First-principles data

CuAgAl2 in Cmcm by r2SCAN => E_f -0.1 eV/atom
Mg2MnNi2 in Immm by r2SCAN => unscreened Drude plasma energy 5.05 eV, lowest of the three principal unscreened plasma energies 4.77 eV, first (lowest) plasmon energy 12.23 eV, −ε1/ε2 at 633 nm 0.42, solar absorptance of an opaque sample 37 %, daylight transmittance of a 10 nm film 28 %
La2AgAl3 in Fmmm by r2SCAN => E_f -0.4 eV/atom
Zn3MnS4 in Pmn21 by r2SCAN => VB1–VB2 splitting in the spin channel of the VBM 0.00 eV
CaY5Mg4 in P4/mmm by r2SCAN => per-atom electron population of the occupied Y(4d) states 2.4, occupied Y 4d band center relative to the Fermi level -0.96 eV
VCoP in P21/m by r2SCAN => avg. Bader charge (V) 1.19 e, avg. Bader charge (Co) -0.13 e, avg. Bader charge (P) -1.07 e
Pm2TeS2 in P-3m1 by r2SCAN+rVV10 (remark: 4f levels left out) => E_hull 4 meV per atom, density 5.68 g/cc, formation energy with SOC -2.182 eV/atom
TaMo3 in P21/m by r2SCAN => Ta 5d PDOS at EF (states/eV/Ta atom) 0.30, Mo 4d PDOS at EF (states/eV/Mo atom) 0.33
SmCuS2 in P21/c by r2SCAN => bulk elastic modulus 84 GPa
titanium(IV) oxide (TiO2) in Pnma by r2SCAN => mean atomic volume 11 Å3/atom; vs measured: TiO2 (P42/mnm): volume 10.40 Å³/atom (diffraction)
CaSn2Sb in P4/mmm by r2SCAN+rVV10 => CIE L* 91, CIE a* 0.00, b* value 3, C* 3
C16H12CdN2O8 in P2/c by HSE06 => calculated direct band gap 3.95 eV, calculated band gap including spin-orbit coupling 3.95 eV
Sr2NiZn6 in P-3m1 by r2SCAN => mean atomic volume 20 Å3/atom
SrVO3 in P21/m by r2SCAN+U shifted to the HSE06 gap => n(589 nm) at 5° from c 1.87, refractive index n along [010] at λ = 589 nm 1.90, index of refraction at 589 nm approximately perpendicular to the bc-plane 2.11
SrUO2(TeO3)2 in C2/m by r2SCAN+rVV10 => E_hull 28 meV per atom, cohesive energy per atom 5.27 eV/atom, density 6.13 g/cc, formation energy with SOC -2.293 eV/atom
C8H22I6N2 in P-1 by r2SCAN+rVV10 shifted to the HSE06 gap => static index of refraction (electronic only) 2.21, high-frequency dielectric constant 4.91, refractive index n (λ = 589 nm) 2.79, long-wavelength birefringence 1.219, birefringence at a wavelength of 589 nm 2.355, direct absorption onset at α = 1 μm⁻¹ 2.29 eV